Simulation summary

Within TPSS, CdPbCs2Br3Cl3 in Pmmm (remark: doubtful: it includes the strain energy of another functional's geometry) is found to have an energy of mixing from Cs2PbCdBr6 and Cs2PbCdCl6 in the P4/mmm structure of -2.604 meV/atom.
Within WC, CuNiHf2 in Amm2 is found to have a density of states within about 0.2 eV of the Fermi level of 0.970 states/eV per atom and a mean Fermi velocity of 2.208 10⁵ m/s.
Within rVV10, a 2D sheet of AuHO2 in Pmn2_1 (5 layers) (remark: doubtful) is found to have an ionization potential of 6.42 eV.
Within DFT (PBEsol), a neutral Pb-site vacancy in Pb3SnSe4 in Pm-3m (32-atom cell) is found to have a mean outward shift of the defect site's first shell of neighbours of -0.001 Å and a largest shift of a host atom of 0.079 Å.
A neutral native N interstitial in NbHfCN in P-6m2 (32-atom cell) was studied in DFT (PBEsol), where its density of states within about 0.4 eV of the Fermi level equals 0.210 states/eV per atom.
A 2D sheet of alpha-germanium monoselenide (2 layers) was studied in HSE06@PBE, where its calculated smallest direct gap equals 1.427 eV. When GeSe (Pnma) is measured, the smallest direct gap is 1.52 eV (nanostructure, 4 layers, diffuse reflectance).
A neutral Ti-on-Nb antisite in NbTiO4 in Pmma (24-atom cell) was studied in DFT (r2SCAN), where its mean outward shift of the defect site's first shell of neighbours equals -0.019 Å and its largest shift of a host atom equals 0.068 Å.
A Ga atom occupying a Zn lattice site (site 3 of 4) in ordered ZnS0.75Se0.25 in Pm (12.5% Ga) was studied in DFT (PBE), where its lattice constant a equals 6.408 Å, its lattice constant b equals 3.940 Å, its lattice constant c equals 6.846 Å, its mean distance from the doped site to its 4 nearest neighbours equals 2.511 Å and its change in volume per atom equals 2.782 %.
Within DFT (PBEsol), aluminum oxide in R3m is found to have a volume of 9.1 Å³ per atom. In the lab, Al2O3 (R-3c) shows a volume of 8.47 Å³/atom (diffraction).
A Bi atom occupying a Pb lattice site (site 2 of 2) in PZT 50/50 in P4mm (1 in 8) was studied in DFT (PBEsol) (remark: doubtful: the moment doesn't fit the electron count, so bands are partly filled on this k-mesh), where its net spin moment of the cell equals 0.704 μB and its largest spin moment on one atom equals 0.108 μB.
Within DFT (PBE), a (0001)-oriented CuMgO3 surface in R-3 (13.7 Å film) is found to have a largest spin moment on one atom of 0.583 μB.
Within DFT (LDA), a (100)-oriented NiRuGe2 surface in Pmn2_1 (4.7 Å film) (remark: doubtful: it includes the strain energy of another functional's geometry) is found to have a surface energy of 1.97 J/m².
Within DFT (r2SCAN), Ge substituting for Ga in Ti2Ga in P63/mmc (1 in 12) is found to have a lattice constant a of 4.500 Å, a lattice constant c of 5.447 Å, a mean distance from the doped site to its 11 nearest neighbours of 2.795 Å and a change in volume per atom of -0.220 %.
Within DFT (PBEsol), the (001) surface of CoNiSi2 in P21 (8.8 Å film) is found to have a density of states within about 0.2 eV of the Fermi level of 0.492 states/eV per atom.
Within DFT (r2SCAN), a neutral Ga-site vacancy (site 2 of 2) in Ga2InSc3N6 in Cm (24-atom cell, from the pure elements) is found to have a formation energy of 6.34 eV.
a (110)-oriented indium(III) antimonide-I surface (4.7 Å film) was studied in revPBE (remark: doubtful: it includes the strain energy of another functional's geometry), where its surface energy equals 0.22 J/m².